Simulation summary

Task: estimate the PBEsol result for GaNaGe (P63/mmc, hexagonal).
Answer: Hill shear modulus 23.97 GPa, VRH-averaged elastic modulus E 58.63 GPa, single-crystal elastic constant C11 134.7 GPa, single-crystal elastic constant C12 38.31 GPa and single-crystal elastic constant C13 6.46 GPa

Task: estimate the r2SCAN result for NaCl-type cadmium(II) sulfide.
Answer: theoretical VBM–CBM gap 0.73 eV
Experimentally, CdS (phase not stated) has a band gap of 2.4 eV (bulk macrocrystals).

Q: What does PBEsol give for Ga4CO4 (I-4, tetragonal)?
A: The static dielectric constant is 8.3.

Q: What does PBEsol give for Sr2PbO4 (P21/m) (at 4 GPa)?
A: The min. optical phonon freq. at Γ (imag. as negative) is -142.2 cm⁻¹, the mean clamped-ion dielectric constant is 4.092 and the direction-averaged n(0) is 2.023.

Task: estimate the PET-OMAD-S (machine-learned potential) result for Cu2PdY (Fm-3m, cubic) (remark: doubtful: the cell and its end members may not have kept one structure).
Answer: mixing enthalpy with respect to Pm-3m PdCu and Pm-3m YCu -145.7 meV/atom

Q: What does PBEsol give for YCoBN (P4/nmm)?
A: The bulk resistivity at room temperature is 13.5 μΩ-cm.

Q: What does r2SCAN give for SnCa3Sr3S8 (R-3m, rhombohedral)?
A: The cell length a is 8.172 angstrom, the c-axis lattice parameter is 20.49 angstrom, the density ρ is 3.188 g/cm^3 and the average distance from each atom to its closest neighbor is 2.767 angstrom.

Q: What does PBEsol give for SnGe3C2 (P3m1, trigonal) (5 GPa)?
A: The min. optical phonon freq. at Γ (imag. as negative) is 60.97 cm⁻¹.

Q: What does r2SCAN give for Al2CuIr (P-6m2, hexagonal)?
A: The electronic DOS in a window of about ±0.2 eV centered on the Fermi energy is 0.521 states/eV per atom, the Fermi velocity averaged over the Fermi surface is 5.190 10⁵ m/s, the unscreened plasma energy averaged over polarisation directions is 6.667 eV, the Drude plasma frequency for light polarized in the basal plane is 5.832 eV, the ħω_p,c is 8.082 eV and the orientation-averaged ρλ product is 8.117 10⁻¹⁶ Ω m².

Task: estimate the PET-MAD-S 1.6 (machine-learned potential) result for Y6Mg2AlIn3 (I4mm).
Answer: bulk elastic modulus 53 GPa

Q: What does PET-OMAD-S (machine-learned potential) give for Sr3ZnN2O (P4/mmm)?
A: The bulk elastic modulus is 75 GPa.

Task: estimate the HSE06 result for Au5Mo (Cmmm, orthorhombic) (remark: not the ground state).
Answer: magnetic moment per atom 0.61 μ_B/atom

Q: What does r²SCAN+D3(BJ) give for As2SnSe5 (P1, triclinic)?
A: The CBM effective mass is 0.68 m_0.

Task: estimate the r2SCAN result for La2PtZnN (P4/mmm).
Answer: min. optical phonon freq. at Γ (imag. as negative) 19.14 cm⁻¹

Q: What does HSE06 give for Bi2Mg2RbCs (P4mm, tetragonal)?
A: The density ρ is 5.034 g/cm^3, the average distance from each atom to its closest neighbor is 3.279 angstrom, the average nearest-neighbor distance around Cs (CN = 13) is 4.143 angstrom and the average nearest-neighbor distance around Rb (CN = 13) is 4.093 angstrom.

Q: What does AM05 give for Mo2Co3Cu (P-6m2)?
A: The magnetic moment per atom is 0.31 μ_B/atom.

Q: What does HSE06 give for SnCuNi2 (I4/mmm, tetragonal) (under biaxial strain of -2% in the (001) plane) (remark: doubtful: it relaxed to a cell whose proportions differ from the given one's by over 8%; without LO-TO splitting)?
A: The highest phonon wavenumber at q = 0 (without LO–TO splitting) is 237 cm⁻¹.

Task: estimate the MACE-MPA-0 (machine-learned potential) result for TiRhCuAl (F-43m).
Answer: Hill shear modulus 45.73 GPa, VRH-averaged elastic modulus E 125.7 GPa, single-crystal elastic constant C11 184.8 GPa, single-crystal elastic constant C12 156.5 GPa, single-crystal elastic constant C44 94.84 GPa and Poisson's ratio νH in the Hill approximation 0.374

Q: What does r²SCAN+SOC give for Ag2Rb2SeTe (P-6m2, hexagonal) (-3% (10-10) biaxial strain, out-of-plane dimension fixed)?
A: The theoretical VBM–CBM gap is 0.17 eV.

Task: estimate the PET-OMAD-S (machine-learned potential) result for Ga6RhLa (P4/mmm, tetragonal).
Answer: single-crystal elastic constant C44 28.24 GPa, Poisson's ratio νH in the Hill approximation 0.358, speed of sound (longitudinal, polycrystalline) 3.914 km s⁻¹, polycrystalline transverse sound velocity 1.839 km s⁻¹ and Debye temperature from elastic constants 233.5 K

Task: estimate the TM result for Zn6Pd3Nb2Zr (Imm2, orthorhombic).
Answer: theoretical VBM–CBM gap 0.00 eV

Q: What does N12 give for Sn2Zn4AuCuCa2 (Amm2, orthorhombic) (remark: doubtful: it relaxed to a cell whose proportions differ from the given one's by over 8%)?
A: The volume is 20.2 Å3/atom.

Task: estimate the r2SCAN result for Bi2SrO6 (P-31m, trigonal) (6 GPa).
Answer: static dielectric constant 10.6

Q: What does LDA give for alpha-elemental tin (Fd-3m, cubic) (under biaxial strain of +1% in the (110) plane)?
A: The theoretical VBM–CBM gap is 0.00 eV.
Experiment gives unstrained Sn (α, Fd-3m) a band gap of 0.0 eV (300 K).

Q: What does LDA give for MoCs2Br5 (P4/mmm, tetragonal) (remark: not the ground state)?
A: The magnetic moment per atom is 0.38 μ_B/atom.

Task: estimate the PBEsol result for Mg3Mn2HgSe6 (P3m1) (on the lattice of Mg3Mn2HgS6).
Answer: electronic DOS in a window of about ±0.4 eV centered on the Fermi energy 0.181 states/eV per atom, DOS spin polarization near EF -56.70 % and maximum atom-resolved spin moment 4.151 μB

Q: What does HISS give for RbCO3 (R-3c, rhombohedral) (remark: without LO-TO splitting)?
A: The highest phonon wavenumber at q = 0 (without LO–TO splitting) is 1488 cm⁻¹.

Task: estimate the r2SCAN result for Ag5Ni2 (C2/m, monoclinic).
Answer: density ρ 10.19 g/cm^3, average distance from each atom to its closest neighbor 2.661 angstrom, cell length a 8.911 angstrom, cell length b 3.863 angstrom, c-axis lattice parameter 6.276 angstrom and β angle of the conventional unit cell 97.80 degrees

Task: estimate the rVV10 result for GaCuLaSr (F-43m, cubic).
Answer: formation energy -0.29 eV per atom

Task: estimate the PET-OMAD-S (machine-learned potential) result for rhombohedral barium titanium oxide (under biaxial strain of +0.8% in the (0001) plane).
Answer: direction-averaged lattice contribution to the thermal conductivity at room temperature 6.216 W m-1 K-1, basal-plane (⊥ c) lattice thermal conductivity at room temperature 6.508 W m-1 K-1, κL along the c axis at room temperature 5.631 W m-1 K-1 and directionally averaged lattice thermal conductivity at room temperature without isotope scattering 6.237 W m-1 K-1
In the lab, unstrained BaTiO3 (P4mm) shows a thermal conductivity of 4.8 W/(m K) (250 K), a thermal conductivity of 5.5 W/(m K) (in the basal plane, 300 K, steady state) and a thermal conductivity of 4 W/(m K) (along c, 300 K, steady state).

Task: estimate the r2SCAN result for PbCdLi2O4 (I-42m, tetragonal).
Answer: formation energy -1.46 eV per atom

Task: estimate the PBEsol result for ZnCuIr2 (P4mm, tetragonal) (uniaxial strain ∥ [100]: -0.75%) (remark: without LO-TO splitting).
Answer: highest phonon wavenumber at q = 0 (without LO–TO splitting) 229 cm⁻¹